Task: estimate the r²SCAN result for Fr2Tl2I3Br (Pm).
Answer: volume 50.3 Å³/atom

Task: estimate the GGA-PBEsol result for monoclinic Ru$_{3}$Rh$_{2}$Al$_{5}$ (P2/m).
Answer: volume 13.1 Å³/atom

Experimentally, unstrained Sn (I41/amd) has a volume of 27.05 Å³/atom (diffraction).
Q: What does DFT-LDA give for β-Sn (uniaxial [001] strain of +1%)?
A: The volume is 26.2 Å³/atom.

Task: estimate the vdW-DF2 result for trigonal Ti$_{2}$WC$_{2}$Si (P3m1).
Answer: volume 12.7 Å³/atom

Task: estimate the PET-MAD-S 1.6 (machine-learned potential) result for half-Heusler LiCdSb.
Answer: volume 24.8 Å³/atom

Task: estimate the BLYP result for monoclinic YCuSe$_{2}$ (P2/m).
Answer: volume 25.2 Å³/atom

Task: estimate the r²SCAN result for orthorhombic HfZr$_{5}$AuSn (Pmm2).
Answer: volume 21.4 Å³/atom

Q: What does TM give for orthorhombic BaTl$_{2}$Te$_{4}$ (Cccm)?
A: The volume is 37.3 Å³/atom.